DFT-r2SCAN gives Ti6Si2B (space group P-62m) a formation energy from the elements of -0.69 eV/atom.

DFT-r2SCAN gives NbNa₄O₄ (space group I4/mmm) a formation energy from the elements of -1.95 eV/atom.

DFT-HSE06 gives SnCd₃HgTe₆ (space group Cc) a formation energy from the elements of -0.34 eV/atom.

DFT-PBEsol predicts that Be₂Ir₂Ba (space group I4/mmm) has a formation energy from the elements of -0.30 eV/atom.

DFT-r2SCAN predicts that InCu₂Sc₂ (space group P4/mbm) has a formation energy from the elements of -0.42 eV/atom.

DFT-r2SCAN predicts that AgZn2InS4 (space group Pmn21) has a formation energy from the elements of -0.77 eV/atom.

DFT-r2SCAN predicts that Ga₄Mg₇Ba₂K₂F₂₄ (space group Fd3̄m) has a formation energy from the elements of -3.35 eV/atom.

DFT-r2SCAN predicts that Nb₂TiC₃ (space group C2/m) has a formation energy from the elements of -0.78 eV/atom.

DFT-PBEsol predicts that PbDy₃B (space group Pm3̄m) has a formation energy from the elements of -0.42 eV/atom.

DFT-HSE06 gives type-I clathrate Sn a formation energy from the elements of 0.03 eV/atom. Experiment gives Sn (grey tin, Fd-3m) a formation enthalpy of -2.09 kJ/mol (298 K, relative to white tin).

DFT-r2SCAN gives BiInP2S6 (space group R3) a formation energy from the elements of -0.35 eV/atom.

DFT-r2SCAN gives ScGa2RhO6 (space group Cm) a formation energy from the elements of -2.21 eV/atom.

DFT-r2SCAN predicts that Na3BeF5 (space group P-43m) has a formation energy from the elements of -3.14 eV/atom.

DFT-r2SCAN predicts that SnSi₄N₆ (space group P2₁/m) has a formation energy from the elements of -0.98 eV/atom.

DFT-r2SCAN gives HfC₂N₄ (space group Pn3̄m) a formation energy from the elements of -0.46 eV/atom.

DFT-r2SCAN predicts that Cu₅Te₄ (space group P3m1) has a formation energy from the elements of -0.01 eV/atom.

DFT-r2SCAN predicts that ScCuS₂ (space group P6₃mc) has a formation energy from the elements of -1.49 eV/atom.

DFT-r2SCAN gives Au₃Pt (space group I4/mmm) a formation energy from the elements of 0.03 eV/atom.

DFT-r2SCAN predicts that TaScSrBaO₆ (space group I4̄) has a formation energy from the elements of -3.49 eV/atom.

DFT-HSE06 gives SrIn2O4 (space group Fd-3m) a formation energy from the elements of -1.98 eV/atom.

DFT-r2SCAN predicts that SrHg3B4O10 (space group P1) has a formation energy from the elements of -1.93 eV/atom.

DFT-r2SCAN predicts that NbTi₂GaScSbO₁₂ (space group Cmm2) (non-spin-polarized) has a formation energy from the elements of -2.80 eV/atom.

DFT-r2SCAN gives Ti₅Ge₃ (space group P6₃/mcm) a formation energy from the elements of -0.75 eV/atom. Experimentally, it has a formation enthalpy of -558 kJ/mol (give or take 0.052, by the third law with an estimated entropy, at 298 K, by Knudsen effusion mass spectrometry).

DFT-r2SCAN gives Mn2GeTe4 (space group Pnma) a formation energy from the elements of -0.34 eV/atom.